With PBEsol, we obtain for MnPt10 (space group C2/m) a mean atomic volume of 14.8 Å3/atom. Calculations on BaBiTe2F (space group C2/m) with PET-MAD-S 1.6+D3(BJ) (machine-learned potential) yield a ΔEf of -1.82 eV/atom. Calculations on C10H12Cl2CuN4O2 (space group P-1) with rVV10 yield a mean atomic volume of 10.1 Å3/atom. When it is measured, the volume is 10.40 Å³/atom (123 K, diffraction). Calculations on Ba3IrO6 (space group C2/m) with vdW-DF-cx (remark: doubtful: it includes the strain energy of another functional's geometry) yield a ΔEf of -2.31 eV/atom. With r2SCAN+rVV10, we obtain for Nb2Sn2S7Se (space group P3m1) a cell parameter a of 3.541 Å, a c of 23.92 Å, a crystal density of 4.647 g/cm³ and an average nearest-neighbor distance of 2.532 Å. Calculations on SiSn (space group Pm-3m) with PBEsol yield a calculated band gap of 0.00 eV. Calculations on W6PtAl (space group Pm-3) with r2SCAN (remark: doubtful) yield an average DOS within approximately ±0.2 eV of the Fermi level of 0.346 states/eV per atom. Calculations on TmCd3 (space group Pm-3m) with HSE06 yield an average DOS within approximately ±0.2 eV of the Fermi level of 0.468 states/eV per atom, a spin polarization near EF of -0.29 % and a maximum site-projected spin moment of 1.071 μB. With PET-OMAD-S (machine-learned potential), we obtain for Ba3SrMg2Si4O14 (space group Cm) (uniaxial strain ε = +1% along [010]) a mean atomic volume of 14.8 Å3/atom. Calculations on PtSn2V2S10 (space group P-3m1) with r2SCAN+D3(BJ) yield a spin polarization near EF of 81.52 % and a maximum site-projected spin moment of 1.285 μB. With optB88-vdW, we obtain for TiHf2TaSi4 (space group Pmmm) (uniaxial strain ε = -1.5% along [100]) an average DOS within approximately ±0.2 eV of the Fermi level of 0.517 states/eV per atom. With r2SCAN+rVV10, we obtain for KBiN2 (space group Fd-3m) (lattice parameters set to KTaN2 values) a calculated band gap of 0.00 eV. With r2SCAN, we obtain for Ag2HgSiSe4 (space group Pmn21) a calculated smallest valence-to-conduction band gap at the same k-point of 0.391 eV. Calculations on UAuAs2 (space group P4/nmm) with PET-OMat-S (machine-learned potential) yield a mean atomic volume of 20.0 Å3/atom. With v2-sregTM, we obtain for CdSnSi2O7 (space group C2) a calculated smallest valence-to-conduction band gap at the same k-point of 3.356 eV. With LDA+U, we obtain for Cs2FeBrF6 (space group I4/mmm) (uniaxial strain ε = +1.2% along [110]) a maximum site-projected spin moment of 4.152 μB, a total energy per atom referenced to zero strain of 0.485 meV atom⁻¹ and a stress along the uniaxial loading direction (positive for tension) of 0.724 GPa.